DFT results

Within LDA, tetragonal Nb<sub>2</sub>MoPt in P4/mmm is found to have a V/N of 16 Å3/atom.
Within LDA, tetragonal Ti<sub>4</sub>TaC<sub>5</sub> in I4/m (at 5 gigapascals) is found to have a V/N of 10 Å3/atom.
orthorhombic cadmium orthogermanate (Cd<sub>2</sub>GeO<sub>4</sub>) in Pbam was studied in r2SCAN, where its V/N equals 12 Å3/atom. Measurements on Cd2GeO4 (Pnma) find a volume of 13.54 Å³/atom (diffraction).
Within SevenNet-0 (machine-learned potential), monoclinic Ce<sub>2</sub>Ru<sub>2</sub>Al<sub>2</sub>C in C2/m (uniaxially strained by -0.5% along [100]) is found to have a V/N of 19 Å3/atom.
tetragonal Ta<sub>3</sub>Ag<sub>2</sub> in I4/mmm was studied in MACE-MPA-0 (machine-learned potential), where its V/N equals 18 Å3/atom.
Within rVV10, trigonal VSn<sub>3</sub>Se<sub>5</sub>Te<sub>3</sub> in P3m1 is found to have a V/N of 28 Å3/atom.
monoclinic Pd<sub>3</sub>TaTeSe<sub>7</sub> in Pm (uniaxially strained by +1.2% along [001]) was studied in r2SCAN+D3(BJ), where its V/N equals 22 Å3/atom.
monoclinic CeFeC<sub>2</sub> in Cc was studied in LDA, where its V/N equals 12 Å3/atom.